First-principles data

hexagonal AuIrO2 (gold iridium oxide) [P6_3/mmc, No. 194] by HISS (remark: without LO-TO splitting) => maximum zone-center phonon frequency (no LO-TO splitting) 710 cm^-1
cubic Cu6SnSb (copper tin antimonide) [Fm-3m, No. 225], using the Rh6SnSb cell parameters by mBEEF => DOS within ~0.2 eV of EF 0.275 states/eV per atom
hexagonal ZrPt3Si2 (zirconium platinum silicide) [P6/mmm, No. 191] by BEEF-vdW => calculated energy band gap 0.0 eV
orthorhombic Ta-Mn-Ir-Ni compound TaMnIrNi [Pmmm, No. 47] by MACE-MPA-0 (machine-learned potential) => E_f -0.4 eV per atom
PtCu2 [P-3m1] by EAM (force field) => lowest optical phonon frequency at Γ (imaginary shown as negative) 69.84 cm^-1
Pt4NbV3 [I4/mmm] by r2SCAN+rVV10 => DOS within ~0.2 eV of EF 0.599 states/eV per atom
trigonal Ba3O2Te [P-3m1, No. 164] by PBEsol => conduction-band effective mass 0.41 m_0
cadmoselite (CdSe) by PBEsol => atomic volume 28 A^3/atom [experiment: volume = 28.05 Å³/atom (diffraction)]